First-principles data

PET-MAD-S 1.6 (machine-learned potential) run on CaAu4Ag2 in I4/mmm, neutral Au vacancy, 28-atom cell, from the pure elements finished: formation energy = 0.85 eV
LDA run on Pb3Sn2SeTe4(010) surface in #44, 12.6 Å thick film (remark: doubtful: it includes the strain energy of another functional's geometry) finished: surface energy = 0.27 J/m2
r2SCAN run on PdGaF6(010) surface in #2, 3.7 Å thick film finished: density of states within about 0.2 eV of the Fermi level = 1.636 states/eV per atom
PBEsol run on ZnGeO3 in Pnma, P substituting for Zn, 25% P (remark: doubtful: the moment doesn't fit the electron count, so bands are partly filled on this k-mesh) finished: net spin moment of the cell = 0.771 μB, largest spin moment on one atom = 0.137 μB
rev-vdW-DF2 run on Hg6AsP3Cl4 in #1 finished: energy of mixing from Hg3As2Cl2 and Hg3P2Cl2 in the P-1 structure = 3.076 meV/atom
r²SCAN+rVV10 run on Rb2LiRhBr6(10-10) surface in #164, 6.3 Å thick film finished: electron affinity = 3.75 eV
r²SCAN0 run on Rb2TeBr6 in #87 finished: calculated widest gap near the Fermi level = 3.598 eV, calculated gap between filled and empty levels = 3.598 eV [expt.: Rb2TeBr6 (Fm-3m): optical gap 2.07 eV (powder, UV-visible absorption edge)]
r²SCAN-L run on Cr2Al3 in #213 (remark: doubtful: it includes the strain energy of another functional's geometry) finished: formation energy = -0.12 eV/atom [expt.: Cr0.4Al0.6 (alloy): formation enthalpy -3.6 kcal/mol]